Computed values

With DFT-PBEsol, we obtain for MoHfNa2O6 [R3] (remark: doubtful) a hole effective mass (harmonic mean over directions) of 4.243 m₀.

With PBE+D3(BJ), we obtain for MoW3S4Se4 [Cm] (-1.6% biaxial strain in the (100) plane) a maximum distance from S to its first-shell neighbors of 2.397 Å and a relative change in the (100) interplanar spacing of 0.599 %.

Calculations on Mn2LiNaS4 [Pm] (-1.5% biaxial strain in the (001) plane) with DFT-PBE yield a density of states N(E) averaged over approximately E_F ± 0.2 eV of 0.498 states/eV per atom, a spin polarization around the Fermi energy of 99.99 %, a largest local spin magnetic moment μ_spin of 3.720 μ_B, an E_strained − E_unstrained of 1.425 meV per atom and a ⟨σ_∥⟩ (tension positive) of -0.747 GPa.

With DFT (LDA), we obtain for a sheet of Zn2In2S5 (+1% biaxial strain in its plane) (remark: doubtful) a work function φ of 4.12 eV.

Calculations on Mo3WS7Se [P3m1] (+2% biaxial strain in the (0001) plane) with r2SCAN+rVV10 yield an E_strained − E_unstrained of 12.62 meV per atom and a ⟨σ_∥⟩ (tension positive) of 5.333 GPa.

With MACE-MPA-0+D3(BJ) (machine-learned potential), we obtain for In6P3As2Sb [P3m1] (-0.5% biaxial strain in the (0001) plane) a volume per atom of 28.0 Å³/atom.

With SevenNet-l3i5 (machine-learned potential), we obtain for NbTi2N3 [Immm] a ΔE_f of -1.50 eV/atom.

Calculations on η2-CuAl (+3% biaxial strain in the (001) plane) with DFT-PBEsol yield a density of states N(E) averaged over approximately E_F ± 0.2 eV of 0.213 states/eV per atom, an E_strained − E_unstrained of 16.52 meV per atom and a ⟨σ_∥⟩ (tension positive) of 6.453 GPa.

With DFT-PBEsol, we obtain for Zr2CN [P4mm] a density of states N(E) averaged over approximately E_F ± 0.4 eV of 0.262 states/eV per atom.

With SCAN, we obtain for half-Heusler PdMnSb (spins alternating (111) planes) (remark: doubtful: it includes the strain energy of another functional's geometry) a ΔE vs. FM start of 148.2 meV per Mn atom.

Calculations on PtAl3Ni4 [Im-3m] with DFT-PBEsol yield a ΔE_f of -0.59 eV/atom.

With vdW-DF-cx, we obtain for fluorite MgF2 [Fm-3m] (-3% uniaxial strain along [110], other dimensions held) (remark: without LO-TO splitting) a top zone-centre optical mode of 428 cm-1. In experiments on unstrained MgF2 (P42/mnm), the highest zone-centre phonon is 515 cm⁻¹ (polarized Raman scattering at room temperature).

Calculations on TiAl2BaO6 [R32] with DFT (r2SCAN) (remark: without LO-TO splitting) yield a top zone-centre optical mode of 804 cm-1.

Calculations on NaCsSe [F-43m] with PBE+D3(BJ)+SOC yield a wavenumber of the lowest-lying optical phonon at the Brillouin zone centre (negative if imaginary) of 122.3 cm-1.

With PET-OMat-S (machine-learned potential), we obtain for TiPtNi2Si4 [Pm] (remark: doubtful: it relaxed to a cell whose proportions differ from the given one's by over 8%) a modulus of rigidity (Hill average) of 52.21 GPa and a Young's modulus (Voigt–Reuss–Hill average) of 140.2 GPa.

With optB88-vdW, we obtain for NbTiCrN3 [P3m1] (-3% biaxial strain in the (0001) plane) a net magnetization of 0.37 μB/atom.